Simulation summary

| Crystal | Symmetry | System | measured | Functional | Result |
|---|---|---|---|---|---|
| MgZn4Se4Te | Imm2 | - | - | r²SCAN | ρ 4.921 g cm⁻³; average nearest-neighbour interatomic distance 2.495 Å; lattice parameter a 4.101 Å; lattice constant b 4.119 Å; c-axis length 29.14 Å; average of the 4 shortest interatomic distances from the Mg site 2.651 Å |
| BeZn<sub>2</sub>O<sub>3</sub> (beryllium zinc oxide) | Imm2, orthorhombic | - | - | r²SCAN | ρ 5.249 g cm⁻³; average nearest-neighbour interatomic distance 1.758 Å; lattice parameter a 2.985 Å; lattice constant b 9.104 Å; c-axis length 4.372 Å; average of the 4 shortest interatomic distances from the O site 1.869 Å |
| La-Zn compound La<sub>3</sub>Zn | P4/mmm, tetragonal | - | - | r²SCAN | ρ 6.297 g cm⁻³; average nearest-neighbour interatomic distance 3.360 Å; lattice parameter a 3.792 Å; c-axis length 8.842 Å; average of the 8 shortest interatomic distances from the Zn site 3.230 Å |
| CO2 | C2221 | - | CO2 (solid, Pa-3): density = 1.565 g/cm³ (193 K) | GGA-PBEsol | ρ 3.096 g cm⁻³; average nearest-neighbour interatomic distance 1.381 Å; lattice parameter a 3.888 Å; lattice constant b 7.153 Å; c-axis length 6.789 Å; average of the 4 shortest interatomic distances from the C site 1.389 Å |
| Cd<sub>3</sub>Mg<sub>2</sub>Se<sub>4</sub>Te<sub>2</sub>Zn | Cm, monoclinic | - | - | HSE | ρ 4.824 g cm⁻³; average nearest-neighbour interatomic distance 2.609 Å; lattice parameter a 22.70 Å; lattice constant b 4.353 Å; c-axis length 7.550 Å; lattice angle β of the conventional cell 109.4 deg |
| CaAuC2 | Amm2 | - | - | r²SCAN | ρ 7.239 g cm⁻³; average nearest-neighbour interatomic distance 1.889 Å; lattice parameter a 3.751 Å; lattice constant b 4.804 Å; c-axis length 6.646 Å; average of the 4 shortest interatomic distances from the Au site 2.169 Å |
| Ag-Au-In compound AgAuIn<sub>2</sub> | Amm2, orthorhombic | - | - | r²SCAN | ρ 10.52 g cm⁻³; average nearest-neighbour interatomic distance 2.840 Å; lattice parameter a 4.358 Å; lattice constant b 3.593 Å; c-axis length 10.77 Å; average of the 9 shortest interatomic distances from the Au site 2.936 Å |
| HfRuCoSi | F-43m | - | - | GGA-PBEsol | ρ 11.13 g cm⁻³; average nearest-neighbour interatomic distance 2.609 Å; lattice parameter a 6.026 Å; average of the 8 shortest interatomic distances from the Si site 2.609 Å |
| Hf3VO8 | Immm | - | - | r²SCAN | ρ 8.323 g cm⁻³; average nearest-neighbour interatomic distance 1.998 Å; lattice parameter a 6.321 Å; lattice constant b 6.692 Å; c-axis length 6.739 Å; V–neighbour distance averaged over the 6 closest atoms 1.970 Å |
| ordered K<sub>0.5</sub>Rb<sub>0.5</sub>O | Imm2, orthorhombic | - | - | HSE | ρ 3.080 g cm⁻³; average nearest-neighbour interatomic distance 2.121 Å; lattice parameter a 4.128 Å; lattice constant b 5.875 Å; c-axis length 6.961 Å; average of the 6 shortest interatomic distances from the K site 2.769 Å |
| VNiC (vanadium nickel carbide) | P-62m, hexagonal | - | - | r²SCAN | ρ 7.498 g cm⁻³; average nearest-neighbour interatomic distance 2.098 Å; lattice parameter a 5.433 Å; c-axis length 3.162 Å; average of the 11 shortest interatomic distances from the V site 2.376 Å |
| BaPtSi3 | I4mm | - | a = 4.401, c = 10.013 Å (BaNiSn3 type) | r²SCAN | ρ 7.017 g cm⁻³; average nearest-neighbour interatomic distance 2.651 Å; lattice parameter a 4.421 Å; c-axis length 10.09 Å; mean nearest-neighbour (NN) separation for silicon 2.498 Å |
| NaLaSe<sub>2</sub> (sodium lanthanum selenide) | R-3m, rhombohedral | - | a = 4.35, c = 20.808 Å (powder X-ray diffraction) | r²SCAN | ρ 4.644 g cm⁻³; average nearest-neighbour interatomic distance 3.039 Å; lattice parameter a 4.371 Å; c-axis length 20.74 Å; average of the 6 shortest interatomic distances from the Se site 3.059 Å |
| Cs<sub>2</sub>CrF<sub>5</sub> (cesium chromium fluoride) | P4/mmm, tetragonal | - | - | HSE | ρ 3.871 g cm⁻³; average nearest-neighbour interatomic distance 2.212 Å; lattice parameter a 6.695 Å; c-axis length 3.950 Å; average of the 4 shortest interatomic distances from the Cr site 1.897 Å |
| MoSi2-type Ti2Zn | I4/mmm | - | a = 3.036, c = 10.678 Å (C11_b (MoSi2 type)) | r²SCAN | ρ 5.547 g cm⁻³; average nearest-neighbour interatomic distance 2.748 Å; lattice parameter a 3.023 Å; c-axis length 10.56 Å; average of the 8 shortest interatomic distances from the Zn site 2.748 Å |
| AlNiP | I4/mmm | - | - | r²SCAN | ρ 4.926 g cm⁻³; average nearest-neighbour interatomic distance 2.384 Å; lattice parameter a 3.791 Å; c-axis length 10.94 Å; average of the 9 shortest interatomic distances from the Al site 2.560 Å |
| rock-salt CsF | Fm-3m | +2.25% biaxial strain in the (001) plane | unstrained CsF (Fm-3m): density = 4.64 g/cm³ (single crystal) | r²SCAN | ρ 4.484 g cm⁻³; average nearest-neighbour interatomic distance 2.975 Å; minimum distance from F to its nearest neighbors 2.975 Å; maximum first-shell F–neighbour separation r<sub>max</sub> 3.075 Å; strain perpendicular to the (001) plane -1.063 % |
| Hf<sub>3</sub>Si (hafnium silicide) | Pm-3m, cubic | - | - | r²SCAN | ρ 12.17 g cm⁻³; average nearest-neighbour interatomic distance 3.007 Å; lattice parameter a 4.252 Å; average of the 12 shortest interatomic distances from the Hf site 3.007 Å |
| Al<sub>2</sub>Se<sub>3</sub> (dialuminum triselenide) | R-3m, rhombohedral | - | Al2Se3 (wurtzite, P63mc): density = 3.9 g/cm³ | HSE06+D3 | ρ 4.489 g cm⁻³; average nearest-neighbour interatomic distance 2.492 Å; lattice parameter a 3.649 Å; c-axis length 28.00 Å; average of the 6 shortest interatomic distances from the Al site 2.586 Å |
| BrClF<sub>2</sub>Pb<sub>2</sub> | P4mm, tetragonal | - | - | r²SCAN | ρ 7.306 g cm⁻³; average nearest-neighbour interatomic distance 2.734 Å; lattice parameter a 4.135 Å; c-axis length 7.547 Å; average of the 4 shortest interatomic distances from the Pb site 2.541 Å |
| Re<sub>6</sub>AlGe (rhenium aluminum germanide) | Pm-3, cubic | - | - | r²SCAN | ρ 17.31 g cm⁻³; average nearest-neighbour interatomic distance 2.510 Å; lattice parameter a 4.887 Å; average of the 14 shortest interatomic distances from the Re site 2.840 Å |
| Ti<sub>3</sub>MoAl<sub>2</sub>C<sub>2</sub> (titanium molybdenum aluminum carbide) | P3m1, trigonal | - | - | r²SCAN | ρ 4.850 g cm⁻³; average nearest-neighbour interatomic distance 2.280 Å; lattice parameter a 3.035 Å; c-axis length 13.63 Å; average of the 3 shortest interatomic distances from the Mo site 2.124 Å |
| Ti-Rh-Zn compound TiRh<sub>2</sub>Zn | Pmmm, orthorhombic | - | - | r²SCAN | ρ 9.499 g cm⁻³; average nearest-neighbour interatomic distance 2.624 Å; lattice parameter a 3.071 Å; lattice constant b 3.076 Å; c-axis length 5.904 Å; average of the 12 shortest interatomic distances from the Ti site 2.751 Å |
| RbAgTe (rubidium silver telluride) | P4/nmm, tetragonal | - | - | HSE | ρ 5.323 g cm⁻³; average nearest-neighbour interatomic distance 3.191 Å; lattice parameter a 4.941 Å; c-axis length 8.203 Å; average of the 9 shortest interatomic distances from the Rb site 3.689 Å |